DFT results

Within DFT (PBE), ReWSr2O6 in Fm-3m, cubic (remark: doubtful: it includes the strain energy of another functional's geometry) is found to have an energy of formation of -2.19 eV per atom.

Within DFT (PBE), Mg2TiO4 (dimagnesium titanate) in Fd-3m, cubic (with the lattice vectors of Mg2SiO4) is found to have a computed smallest direct gap of 4.739 eV.

Within SevenNet-l3i5 (machine-learned potential), ordered W0.25Mo0.75Si2 in C2/m, monoclinic is found to have a bulk modulus of 206 GPa.

Within MACE-MPA-0 (machine-learned potential), KBiO3 (potassium bismuthate) in Pm-3m, cubic (with the lattice vectors of KNbO3) is found to have a longitudinal speed of sound in a polycrystal of 6.616 km/s, a transverse speed of sound in a polycrystal of 3.485 km/s and an elastic Debye temperature of 489.0 K.

Within DFT (PBE), ordered Hf0.5Ti0.5Ge in Cmmm, orthorhombic is found to have a density of states within about 0.2 eV of the Fermi level of 0.505 states/eV per atom.

BaAl2ZrO6 in I-42m was studied in rSCAN, where its mean electron mass equals 1.86 electron masses.

CuAl in R-3m, rhombohedral was studied in DFT (PBEsol), where its volume equals 13.4 Å³ per atom. Experiment gives CuAl (C2/m) a volume of 14.03 Å³/atom (diffraction).

Within DFT-LDA, PbCsI2Br in P4/mmm, tetragonal (at a pressure of 4 GPa) is found to have a computed smallest direct gap of 0.367 eV.

Within DFT (PBEsol), Ga3Cd3K2 in R3m, rhombohedral is found to have a computed band gap of 0.00 eV.

Within DFT (PBEsol), GaAl2Sb2As in P3m1 is found to have a shear modulus (Hill average) of 29.31 GPa, a Young's modulus (Hill average) of 74.93 GPa, an elastic constant C11 of 97.42 GPa, an elastic constant C12 of 37.93 GPa, an elastic constant C13 of 30.75 GPa and an elastic constant C33 of 112.9 GPa.

Within DFT (r2SCAN), GaBAsP in R3m, rhombohedral (under uniaxial strain of +0.75% in the [1-100] direction) is found to have a computed band gap of 0.92 eV.

Within DFT (r2SCAN), MoZr2HfN4 in Pmm2, orthorhombic is found to have a volume of 11.5 Å³ per atom.